We ran DFT-PBE on Fe<sub>4</sub>SbP<sub>10</sub> (space group R3m, No. 160) and found that its maximum local spin moment is 2.010 μ_B.
We ran rev-vdW-DF2 on NiP<sub>2</sub>SnSe<sub>6</sub> (space group C2, No. 5) and found that its maximum local spin moment is 1.010 μ_B.
When HfVO<sub>4</sub> (space group P-4m2, No. 115) is calculated with DFT-PBE, the maximum local spin moment is 1.188 μ_B.
We ran vdW-DF-cx on NaMnBi (space group P4/nmm, No. 129) ((110) in-plane biaxial strain of -1.5%) and found that its maximum local spin moment is 4.137 μ_B. As measured, unstrained NaMnBi (P4/nmm) has an ordered moment of 4.5 μB (for Mn, give or take 0.1, at 16 K, by neutron diffraction).
When Eu<sub>3</sub>GeSi (space group Cmmm, No. 65) is calculated with PBE+U, the maximum local spin moment is 6.840 μ_B.
We ran PBE+U on NiZnGeO<sub>4</sub> (space group Pnma, No. 62) and found that its maximum local spin moment is 1.800 μ_B.
We ran DFT-r2SCAN on CuNiAs<sub>2</sub>O<sub>7</sub> (space group P2<sub>1</sub>, No. 4) and found that its maximum local spin moment is 1.700 μ_B.
We ran DFT-r2SCAN on MnFe<sub>2</sub>Co<sub>3</sub> (space group Cmmm, No. 65) and found that its maximum local spin moment is 3.338 μ_B.